CeBr3 (P63/m), (0001) surface, 12.9 Å film / HSE06 (remark: doubtful: the cells may be in different spin or electronic states, so their differences needn't come from the stated change) / theoretical bandgap energy 4.2 eV [experiment: CeBr3 (P63/m): optical gap 3.6 eV (film, lowest absorption peak)]
Ga$_{3}$As$_{2}$Sb (P-4m2), neutral As vacancy (VAs) (site 3 of 3), relative to the pure elements, supercell of 24 atoms / r2SCAN+D3(BJ) (remark: doubtful: it includes the strain energy of another functional's geometry) / E$_{form}$ 3.4 eV
PtNiAl$_{2}$, (110)-oriented film, ~8 Å thick, outermost Al replaced by Ga / HSE06 (remark: doubtful) / near-Fermi-level density of states (DOS, window half-width ≈ 0.2 eV) 0.331 states/eV per atom
scheelite LuVO$_{4}$, Ge substitutional on vanadium (Ge$_\text{V}$), 1 of 4 replaced / r2SCAN+D3(BJ)-ATM / substitution energy 4.9 eV
Ga2BAs2Sb (Imm2), (100) surface, 9.7 Å film / r2SCAN / surface energy 0.7 J/m²
monoclinic CaTiP₂O₈ (C2/m), neutral vacant P site, 36-atom supercell / PBEsol / net spin magnetization integrated over the cell 1 μB / maximum local spin moment 0.282 μB
Zr$_{2}$Ta$_{2}$Se$_{7}$S (P-3m1), middle dopant–dopant configuration / r2SCAN+D3(BJ) / near-Fermi-level density of states (DOS, window half-width ≈ 0.4 eV) 0.355 states/eV per atom
TaNi$_{2}$Zn (P4/mmm) / WC / near-Fermi-level density of states (DOS, window half-width ≈ 0.4 eV) 0.611 states/eV per atom
double perovskite NaCs₂SbCl₆, neutral Cs vacancy, 30-atom supercell / r2SCAN+D4 / net spin magnetization integrated over the cell 1 μB / maximum local spin moment 0.095 μB
MgZn$_{2}$P$_{2}$(11-20) slab (P-3m1), 7.8-Å-thick slab / HISS / CBM depth below vacuum 3.2 eV
TaNiAl$_{2}$(110) slab (P4/mmm), 6.0-Å-thick slab / r2SCAN+rVV10 / theoretical bandgap energy 0.0 eV
In$_{3}$AlAs$_{4}$ (P3m1) / r2SCAN / ΔH$_{f}$ -0.4 eV atom⁻¹